AgTa2F12 [P-1] by r2SCAN+rVV10 → mean atomic volume 13.9 Å³/atom; vs experiment: volume 14.84 Å³/atom (diffraction)
NbxTa1−xC (x = 0.233) [Fm-3m], chemically disordered alloy by r²SCAN → mean atomic volume 11.1 Å³/atom
UH2Br [R-3m] by r2SCAN+rVV10 → mean atomic volume 16.8 Å³/atom
C18H18ClFeN [P-1] by r2SCAN+rVV10 → mean atomic volume 8.9 Å³/atom
AgMg2GaS4 [I-42m] by r²SCAN → mean atomic volume 22.1 Å³/atom
MgxZn1−xSe (x = 0.756) [F-43m], chemically disordered alloy by r2SCAN+rVV10 → mean atomic volume 25.1 Å³/atom
Zr2Si0.5Ni0.5 [I4/mcm], random alloy by r²SCAN → mean atomic volume 18.9 Å³/atom
Ag3MnBr8 [C2/m] by r2SCAN+U+rVV10 → mean atomic volume 27.1 Å³/atom
Mo1.5V1.5Ge [Pm-3n], chemically disordered alloy by r²SCAN → mean atomic volume 14.1 Å³/atom
Ti2V2O7 [P1], random alloy by r2SCAN+U → mean atomic volume 10.5 Å³/atom
Ca(LuxAl1−x)2O4 (x = 0.625) [Pnma], chemically disordered alloy by r²SCAN → mean atomic volume 11.8 Å³/atom
Ag0.5Cu0.5GaO2 [R-3m], random alloy by r²SCAN → mean atomic volume 11.4 Å³/atom